Computed values

Formula	Symmetry	System	Theory	Remark	Maximum zone-center phonon frequency (no LO-TO splitting) [cm^-1]	expt.
tetragonal CuTiZr2	No. 123	-	r²SCAN	without LO-TO splitting	236	-
rhombohedral OsNaF6	No. 148	-	r²SCAN	without LO-TO splitting	683	-
tetragonal Ga2CuRh	No. 119	using the CoCuGa2 cell parameters	r²SCAN	without LO-TO splitting	264	-
In2GaAlP4	P3m1	at 6 GPa	GFN1-xTB (tight binding)	without LO-TO splitting	428	-
rhombohedral AuYSTe	No. 166	-	HSE12	without LO-TO splitting	284	-
Ta3W2Co	P4/mmm	-	GGA-PBEsol	without LO-TO splitting	216	-
HfIrCu	Cmcm	+1.6% biaxial strain in the (010) plane	GGA-PBEsol	without LO-TO splitting	223	-
orthorhombic Sn2CdPbSe4	No. 47	-	SevenNet-0 (machine-learned potential)	without LO-TO splitting	141	-
Mg5HgO6	P4/mmm	-	MACE-MPA-0 (machine-learned potential)	without LO-TO splitting	588	-
monoclinic magnesium sesquicarbide	No. 12	-	HISS	without LO-TO splitting	1772	-
cubic CrYF6	No. 225	using the YTiF6 cell parameters	GGA-PBEsol	without LO-TO splitting	591	-
tetragonal PdCo2Pt	No. 99	using the FeCo2Pd cell parameters	PET-OMat-S (machine-learned potential)	without LO-TO splitting	293	-
hexagonal-diamond germanium	No. 194	+1.5% shear, axes [0001] and [11-20]	GFN1-xTB (tight binding)	without LO-TO splitting	232	unstrained Ge (4-layer polytype, P63/mmc): highest zone-centre phonon 299 cm⁻¹ (powder, Raman)
monoclinic Mn5Mo	No. 12	-	PET-OMat-S (machine-learned potential)	without LO-TO splitting	276	-
tetragonal MgKRbH4	No. 107	P = 15 GPa	r²SCAN	without LO-TO splitting	1681	-
rhombohedral PbGa2Br6	No. 146	-4.5% (0001) biaxial strain, out-of-plane dimension fixed	rVV10	without LO-TO splitting	296	-
rhombohedral NbTiC2	No. 160	using the TiCrC2 cell parameters	SevenNet-0 (machine-learned potential)	without LO-TO splitting	802	-
cubic calcium hexafluorozirconate	No. 225	-	LDA	without LO-TO splitting	646	highest zone-centre phonon 637 cm⁻¹ (powder, 295 K, micro-Raman)
Ag2HgGeTe4	I-4	+0.75% biaxial strain in the (001) plane	SG4	without LO-TO splitting	207	-
tetragonal SnGdN	No. 129	-	HSE	without LO-TO splitting	525	-
rhombohedral Cd4HgSeTe4	No. 160	+1.5% (0001) biaxial strain	SevenNet-l3i5 (machine-learned potential)	without LO-TO splitting	164	-
Nb2GaC MAX phase	P63/mmc	+1.5% biaxial strain in the (0001) plane, other dimensions held	r²SCAN	without LO-TO splitting	610	-
orthorhombic ZnAg2	No. 69	-	HSE	without LO-TO splitting	159	-
tetragonal Cr2Ta3	No. 139	-	PET-OMat-S (machine-learned potential)	without LO-TO splitting	271	-